DFT results

Calculations on a neutral N vacancy (site 4 of 4) in Al2B5N7 in Cm (42-atom cell) with rVV10 yield a theoretical widest gap near the Fermi level of 1.934 eV and a theoretical gap between filled and empty levels of 0.000 eV.
With DD-PBE0, we obtain for Hg_Zn in ZnAg2SiS4 in Pc (1 in 4) a theoretical widest gap near the Fermi level of 2.745 eV and a theoretical gap between filled and empty levels of 2.745 eV. Experimentally, undoped ZnAg2SiS4 (Pc) has an optical gap of 3.28 eV (at an unstated temperature, by diffuse reflectance spectroscopy).
With DFT-PBEsol, we obtain for Ga2BaB2O7 in Cmcm a theoretical widest gap near the Fermi level of 4.100 eV and a theoretical gap between filled and empty levels of 4.100 eV.
With DFT-HSE06, we obtain for In_Zr in c-Zr3N4 (1 in 12) a theoretical widest gap near the Fermi level of 1.866 eV and a theoretical gap between filled and empty levels of 0.000 eV. Measurements on undoped Zr3N4 (cubic Th3P4 type, I-43d) find a band gap of 1.6 eV (direct; spectroscopy combined with theory, soft X-ray spectroscopy).
With HISS, we obtain for OsYRa2O6 in Fm-3m (remark: not the ground state) a theoretical widest gap near the Fermi level of 2.744 eV, a theoretical gap between filled and empty levels of 2.744 eV and a largest spin moment on one atom of 1.755 μB.
Calculations on Pt_Si (6-fold site) in gamma-Si3N4 (4.17% Pt) with DFT-HSE06 yield a theoretical widest gap near the Fermi level of 4.546 eV and a theoretical gap between filled and empty levels of 4.546 eV. Measurements on undoped Si3N4 (γ, spinel, Fd-3m) find a band gap of 5.05 eV.
With DFT-HSE06, we obtain for a neutral La vacancy in LaBiO2Te in I4mm (25-atom cell) (remark: doubtful: the cell, or its vacuum, may be too small for this result) a theoretical widest gap near the Fermi level of 0.652 eV, a theoretical gap between filled and empty levels of 0.652 eV and a largest spin moment on one atom of 0.355 μB.
With B3LYP, we obtain for C_Ni in trirutile Ta2NiO6 (1 in 4) a theoretical widest gap near the Fermi level of 4.443 eV, a theoretical gap between filled and empty levels of 4.443 eV, a net spin moment of the cell of 6 μB and a largest spin moment on one atom of 1.750 μB.
Calculations on neutral V_O (next to 2 Hf and 1 Ti) in Ti2HfSiO8 in P2/m (48-atom cell) with DFT-PBEsol (remark: doubtful: the moment doesn't fit the electron count, so bands are partly filled on this k-mesh) yield a theoretical widest gap near the Fermi level of 1.774 eV and a theoretical gap between filled and empty levels of 0.000 eV.
Calculations on neutral V_O (site 3 of 3) in MoLa2O6 in P21/c (36-atom cell) with DFT-HSE06 (remark: doubtful: a label or description may not fit the structure that was computed) yield a theoretical widest gap near the Fermi level of 2.221 eV and a theoretical gap between filled and empty levels of 1.598 eV. Experiment gives undoped MoLa2O6 (I-42m) a band gap of 3.65 eV (powder, absorption edge from reflection spectrum).
With DFT-HSE06, we obtain for S_N in La4N2Se3 in C2/c (1 in 8) a theoretical widest gap near the Fermi level of 2.368 eV and a theoretical gap between filled and empty levels of 0.000 eV.
With CAM-B3LYP, we obtain for trigonal silver fulminate (AgNCO) in R-3 a theoretical widest gap near the Fermi level of 7.335 eV and a theoretical gap between filled and empty levels of 7.335 eV.
Calculations on Mn_Li in HgLiCsTe2 in I-4m2 (1 in 5) with DFT-HSE06 (remark: doubtful: the moment doesn't fit the electron count, so bands are partly filled on this k-mesh) yield a theoretical widest gap near the Fermi level of 1.135 eV, a theoretical gap between filled and empty levels of 0.000 eV, a net spin moment of the cell of 4.504 μB and a largest spin moment on one atom of 4.472 μB.
With DFT-HSE06, we obtain for neutral V_S (site 3 of 4) in Zn7MgS4Se4 in P3m1 (48-atom cell) a theoretical widest gap near the Fermi level of 2.399 eV and a theoretical gap between filled and empty levels of 2.399 eV.
With DFT-HSE06, we obtain for GeSi4C4Sn in I-4 a theoretical widest gap near the Fermi level of 1.744 eV and a theoretical gap between filled and empty levels of 1.744 eV.
With DFT-r2SCAN, we obtain for neutral V_O (site 7 of 8) in TiZrGe2O8 in Cm (36-atom cell) a theoretical widest gap near the Fermi level of 2.111 eV and a theoretical gap between filled and empty levels of 2.111 eV.
With DFT-HSE06, we obtain for a neutral Ge interstitial in tetragonal GeS2 in I-42d (30-atom cell) a theoretical widest gap near the Fermi level of 2.277 eV and a theoretical gap between filled and empty levels of 2.277 eV. In experiments on undoped GeS2 (phase not stated), the band gap is 3.4 eV.
Calculations on Mo_Zn in Zn2SiO4-II (1 in 16) with DFT-r2SCAN yield a theoretical widest gap near the Fermi level of 2.306 eV and a theoretical gap between filled and empty levels of 0.242 eV. As measured, undoped Zn2SiO4 (willemite, R-3) has a band gap of 5.4 eV.
With optB88-vdW, we obtain for neutral Zn_Cd in ZnSnCdO3 in P21/m (24-atom cell) a theoretical widest gap near the Fermi level of 0.488 eV and a theoretical gap between filled and empty levels of 0.488 eV.
Calculations on Sr2CN2F2 in P-3m1 with DFT-PBEsol yield a theoretical widest gap near the Fermi level of 3.775 eV and a theoretical gap between filled and empty levels of 3.775 eV.
With DFT-r2SCAN, we obtain for a substitutional vanadium impurity at the tungsten site in W2BaO6 in C2/m (1 in 8) a theoretical widest gap near the Fermi level of 1.690 eV and a theoretical gap between filled and empty levels of 0.270 eV.
Calculations on S_O (site 3 of 4) in GaIn3Cu4O8 in P2/m (1 in 16) with DFT-HSE06 yield a theoretical widest gap near the Fermi level of 1.777 eV and a theoretical gap between filled and empty levels of 1.777 eV.
With DFT-r2SCAN, we obtain for S_O (site 2 of 2) in orthorhombic perovskite GaLaO3 (1 in 24) a theoretical widest gap near the Fermi level of 3.627 eV and a theoretical gap between filled and empty levels of 3.627 eV. As measured, undoped GaLaO3 (Pnma) has a band gap of 4.4 eV.
Calculations on As substituting for Te (site 2 of 4) in InGa7Te4S4 in P3m1 (1 in 12) with HSE06+D3(BJ) yield a theoretical widest gap near the Fermi level of 0.349 eV and a theoretical gap between filled and empty levels of 0.000 eV.